{"compound": "calcite calcium carbonate", "space_group": "R3̄c, rhombohedral", "method": "r²SCAN", "volume per atom [Å^3/atom]": 12.3, "experimental value": "volume = 12.27 Å³/atom (diffraction)"}
{"compound": "tetragonal copper arsenide (Cu₈As)", "space_group": "I4/mmm, tetragonal", "method": "r²SCAN", "E_form [eV per atom]": 0.03}
{"compound": "CuPt-ordered GaAlAs2", "space_group": "R3m", "method": "r2SCAN+rVV10", "ε_s": 11.7}
{"compound": "Sr2CaSi2N2", "space_group": "P21/m", "method": "r²SCAN", "E_form [eV per atom]": -0.93}
{"compound": "orthorhombic cesium dysprosium beryllium telluride (CsDyBeTe₃)", "space_group": "Cmcm, orthorhombic", "method": "the Bethe-Salpeter equation (on r2SCAN's bands)", "E_b^BSE (lowest singlet exciton) [eV]": 0.284, "singlet–triplet exchange splitting of the lowest exciton [meV]": 51.1, "first bright exciton's oscillator strength in its most strongly absorbed polarisation [per nm³]": 1.21, "total oscillator strength density of the lowest-lying bright exciton [per nm³]": 0.40, "offset above S_1 of the lowest singlet exciton that is not optically dark [meV]": 0.000, "energy offset ΔE of the lowest optically bright exciton from the lowest singlet state [meV]": 0.000}
{"compound": "Zr3MnOs2", "space_group": "P-3m1", "method": "r²SCAN", "E_form [eV per atom]": -0.41}
{"compound": "cubic KClO4", "space_group": "F-43m", "method": "HSE06", "theoretical VBM–CBM gap [eV]": 7.22, "experimental value": "KClO4 (Pnma): band gap = 6.0 eV (approximate value)"}
{"compound": "cubic iron indium nitride (Fe₇InN₂)", "space_group": "Fm3̄m, cubic", "system": "(110) face", "method": "r²SCAN", "E_surf [J m⁻²]": 1.65}
{"compound": "cubic radium rhodium phosphide (RaRhP)", "space_group": "P2₁3, cubic", "method": "r²SCAN", "charge-current spin polarization P_j (majority spin positive) [%]": 0.00, "lowest plasma frequency ω_p along any direction [eV]": 2.26, "largest plasma energy ħω_p along any direction [eV]": 2.26, "ρλ figure of merit [10⁻¹⁶ Ω m²]": 40.8, "product of bulk resistivity and mean free path along the most favourable axis [10⁻¹⁶ Ω m²]": 40.8, "highest ρλ among the transport axes [10⁻¹⁶ Ω m²]": 40.8}
{"compound": "rock salt lead selenide", "space_group": "Fm3̄m, cubic", "method": "QSGW", "theoretical VBM–CBM gap [eV]": 0.99, "experimental value": "band gap = 0.26 eV (halite, 298 K)"}
{"compound": "NaGdTi2O6", "space_group": "Pmn21", "method": "r2SCAN+U", "density [g/cc]": 5.55, "decomposition energy (negative if stable) [meV per atom]": 26}
{"compound": "Ca3(BO3)2", "space_group": "R-3c", "method": "r2SCAN0", "net spin moment [μB/atom]": 0.00}